[GGA-PBEsol] SnBi (Cmce), (001) surface, 6.5 Å film (remark: doubtful): density of states within about 0.2 eV of the Fermi level = 0.384 states/eV per atom
[GGA-PBE] α-WSi2(001) surface, 15.6 Å film: mean distance to the nearest neighbour = 2.582 Å, distance between the film's outermost nuclei = 14.28 Å, shortest distance between two atoms = 2.547 Å
[SCAN] GaInN2, (11-20)-oriented film, about 8 Å thick (on the ordered crystal's own axes), with Sb for the outermost In: electron affinity = 3.63 eV
[LDA] wurtzite GaAs (P63mc), (11-20) surface, 12.2 Å film (remark: doubtful: it includes the strain energy of another functional's geometry): surface energy = 0.69 J/m2 [experiment: GaAs (F-43m): surface energy 0.76 J/m² ((110) face, fracture surface energy)]
[GGA-PBEsol] hexagonal AlCdTi4C2(11-20) surface (P-6m2), 6.1 Å film: mean distance to the nearest neighbour = 2.197 Å, distance between the film's outermost nuclei = 4.454 Å, shortest distance between two atoms = 1.956 Å
[rSCAN] tetragonal NiMo(110) surface (P4/mmm), 11.1 Å film: work function = 4.39 eV
[PET-OMat-S (machine-learned potential)] CoPdNi (P3m1), (11-20) surface, 5.2 Å film: surface energy = 1.87 J/m2
[GGA-PBEsol] cubic SrF2: volume = 15.9 Å³/atom [experiment: volume 15.54 Å³/atom (diffraction)]